At the PBEsol level, Ag$_4$AsCl (space group R$\bar{3}$m, #166) shows a DOS within ~0.2 eV of E$_F$ of 0.200 states/eV per atom.

According to PBEsol, Ta3W2C5 (space group C2/m) has a DOS within ~0.2 eV of E$_F$ of 0.383 states/eV per atom.

At the PBE level, the cobalt copper silicide CoCuSi$_4$ (space group R$\bar{3}$m, #166) (at a pressure of 2 GPa) shows a DOS within ~0.2 eV of E$_F$ of 0.269 states/eV per atom.

At the r2SCAN level, the titanium tungsten nitride TiW$_3$N$_2$ (space group Imm2, #44) shows a DOS within ~0.2 eV of E$_F$ of 0.334 states/eV per atom.

At the PBE level, the tungsten chromium nitride WCr$_3$N$_4$ (space group P$\bar{6}$m2, #187) ((11$\bar{2}$0)-plane biaxial strain: -0.8%) (remark: doubtful) shows a DOS within ~0.2 eV of E$_F$ of 0.670 states/eV per atom, an energy relative to the unstrained structure of 2.836 meV atom⁻¹ and a mean in-plane stress (negative in compression) of -6.355 GPa.

Experimentally, NbN (hexagonal epsilon-NbN, P63/mmc) has a shear modulus of 200.5 GPa (ceramic, 300 K, ultrasonic interferometry). Experimentally, NbN (ε, hexagonal, P63/mmc) has a Young's modulus of 480 GPa. At the PBE level, WC-type NbN shows a DOS within ~0.2 eV of E$_F$ of 0.113 states/eV per atom, a G$_{Hill}$ of 214.3 GPa, a Young's modulus (Voigt–Reuss–Hill average) of 523.9 GPa, a single-crystal elastic constant C11 of 568.5 GPa, a single-crystal elastic constant C12 of 204.7 GPa and a single-crystal elastic constant C13 of 132.3 GPa.

At the PBE level, the Rh-Ru-Ni compound RhRu$_2$Ni (space group P3m1, #156) shows a DOS within ~0.2 eV of E$_F$ of 1.258 states/eV per atom, an average electron speed at the Fermi level of 3.264 10⁵ m/s, a direction-averaged Drude plasma frequency of 6.270 eV, an intraband plasma energy for polarisation parallel to the basal plane of 6.505 eV, an intraband plasma frequency ω$_p$ (E ∥ c) of 5.770 eV and a ⟨ρλ⟩ (orientational average) of 5.678 10⁻¹⁶ Ω m².

At the PBE level, the Cu-Ni-Sn compound Cu$_2$NiSn (space group Pmmn, #59) ((001)-plane biaxial strain: +1.5%) shows a DOS within ~0.2 eV of E$_F$ of 0.467 states/eV per atom, an energy relative to the unstrained structure of 3.107 meV atom⁻¹ and a mean in-plane stress (negative in compression) of 2.241 GPa.

According to WC, CsCl-type PdIn has a DOS within ~0.2 eV of E$_F$ of 0.357 states/eV per atom.

At the PBEsol level, L21 AuAgZn$_2$ (biaxially strained by +2.4% in the (001) plane, cell otherwise fixed) shows a DOS within ~0.2 eV of E$_F$ of 0.243 states/eV per atom, an average electron speed at the Fermi level of 14.09 10⁵ m/s, an energy relative to the unstrained structure of 12.06 meV atom⁻¹ and a mean in-plane stress (negative in compression) of 5.080 GPa.

At the LDA level, rutile WO2 (space group P42/mnm) (on the lattice of IrO2) shows a DOS within ~0.2 eV of E$_F$ of 0.869 states/eV per atom.

According to r2SCAN+rVV10, SnGeCO (space group P3m1, #156) (remark: doubtful) has a DOS within ~0.2 eV of E$_F$ of 0.053 states/eV per atom.

At the PBEsol level, a two-dimensional crystal of CaGeSe$_3$ shows a DOS within ~0.2 eV of E$_F$ of 0.749 states/eV per atom.

According to LDA, the hafnium molybdenum nitride HfMoN$_2$ (space group P$\bar{3}$m1, #164) ((10$\bar{1}$0)-plane biaxial strain: +1.6%) (remark: doubtful: the k-mesh, or the interpolation on it, may be too coarse) has a DOS within ~0.2 eV of E$_F$ of 0.281 states/eV per atom and an average electron speed at the Fermi level of 3.295 10⁵ m/s.

At the PBE level, the Ni-Ag-Bi compound Ni$_3$Ag$_3$Bi$_2$ (space group Pm, #6) shows a DOS within ~0.2 eV of E$_F$ of 0.602 states/eV per atom.

At the PBEsol level, the zinc nickel telluride ZnNiTe$_2$ (space group P$\bar{3}$m1, #164) (lattice parameters set to MnNiTe$_2$ values) shows a DOS within ~0.2 eV of E$_F$ of 0.574 states/eV per atom and an average electron speed at the Fermi level of 6.168 10⁵ m/s.

At the PBEsol level, the indium gallium antimonide In$_2$GaSb$_3$ (space group P3m1, #156) (-2% uniaxial strain parallel to [0001]) shows a DOS within ~0.2 eV of E$_F$ of 0.037 states/eV per atom, an energy relative to the unstrained structure of 3.118 meV atom⁻¹ and an axial stress under uniaxial loading (tensile positive) of -1.466 GPa.

According to r2SCAN, the Rh-Pt-Ni compound RhPt$_2$Ni (space group P3m1, #156) (lattice parameters set to CoPt$_2$Ni values) has a DOS within ~0.2 eV of E$_F$ of 1.189 states/eV per atom, an average electron speed at the Fermi level of 3.515 10⁵ m/s, a spin polarization near E$_F$ of -34.51 % and a largest single-site spin moment (m$_{max}$) of 1.010 μ_B.

According to PBEsol, the Pt-Pd compound PtPd (space group Pm$\bar{3}$m, #221) has a DOS within ~0.2 eV of E$_F$ of 1.125 states/eV per atom and an average electron speed at the Fermi level of 5.150 10⁵ m/s.

According to LDA, BiGaSb$_2$Te$_6$ (space group R3m, #160) (lattice parameters set to BiInSb$_2$Te$_6$ values) has a DOS within ~0.2 eV of E$_F$ of 0.182 states/eV per atom.

At the PBE level, B2 RuSi shows a DOS within ~0.2 eV of E$_F$ of 0.118 states/eV per atom.

At the r2SCAN level, ordered Ta$_{0.25}$Nb$_{0.75}$P (space group Pmm2, #25) ((010)-plane biaxial strain: +1.2%) (remark: doubtful: the k-mesh, or the interpolation on it, may be too coarse) shows a DOS within ~0.2 eV of E$_F$ of 0.117 states/eV per atom.

At the rev-vdW-DF2 level, Ga$_2$Se$_2$Te (space group R$\bar{3}$m, #166) shows a DOS within ~0.2 eV of E$_F$ of 0.301 states/eV per atom.

At the PBEsol level, the lanthanum platinum silicide LaPt$_2$Si (space group R$\bar{3}$m, #166) shows a DOS within ~0.2 eV of E$_F$ of 0.444 states/eV per atom and an average electron speed at the Fermi level of 6.222 10⁵ m/s.

According to PBEsol, the Ru-Fe-Al compound RuFeAl$_2$ (space group P4/mmm, #123) has a DOS within ~0.2 eV of E$_F$ of 0.941 states/eV per atom, an average electron speed at the Fermi level of 3.451 10⁵ m/s and a spin polarization near E$_F$ of -48.18 %.

At the WC level, ordered Hf$_{0.25}$Zr$_{0.75}$C (space group Pm$\bar{3}$m, #221) (uniaxial ε_[111] = +2%, ε$_⊥$ = 0) shows a DOS within ~0.2 eV of E$_F$ of 0.137 states/eV per atom.

According to AM05, rock-salt ZnTe (space group Fm-3m) has a DOS within ~0.2 eV of E$_F$ of 0.445 states/eV per atom, an average electron speed at the Fermi level of 6.362 10⁵ m/s and an energy relative to the P63mc (form 1) phase of 158.6 meV atom⁻¹.

According to WC, Mo$_2$GaC MAX phase ((0001)-plane biaxial strain: +1.5%) has a DOS within ~0.2 eV of E$_F$ of 0.578 states/eV per atom.

According to LAK, the cobalt nickel silicide CoNi$_2$Si$_6$ (space group Immm, #71) has a DOS within ~0.2 eV of E$_F$ of 0.124 states/eV per atom.

At the AM05 level, the Y-Au-Cd compound YAu$_2$Cd (space group Fm$\bar{3}$m, #225) shows a DOS within ~0.2 eV of E$_F$ of 0.521 states/eV per atom and an average electron speed at the Fermi level of 7.316 10⁵ m/s.

At the optB86b-vdW level, SnPtS$_2$Te$_2$ (space group P2/m, #10) ((001)-plane biaxial strain: +0.75%) shows a DOS within ~0.2 eV of E$_F$ of 0.226 states/eV per atom.

At the WC level, the tantalum germanide TaGe (space group P6$_3$/mmc, #194) shows a DOS within ~0.2 eV of E$_F$ of 0.900 states/eV per atom and an average electron speed at the Fermi level of 3.766 10⁵ m/s.